{"compound": "Tl₂TiF₆", "space_group": "P-3m1", "method": "SevenNet-0 (machine-learned potential)", "V/N [Å³/atom]": 17.5}
{"compound": "CdZnSeTe", "space_group": "P3m1", "method": "DFT (PBEsol)", "V/N [Å³/atom]": 28.1}
{"compound": "ZnCdCr4S8", "space_group": "F-43m", "method": "DFT (PBE)", "V/N [Å³/atom]": 18.8}
{"compound": "dhcp Al", "space_group": "P63/mmc", "expt.": "Al (Fm-3m): volume = 16.41 Å³/atom (diffraction)", "method": "rSCAN", "V/N [Å³/atom]": 16.1}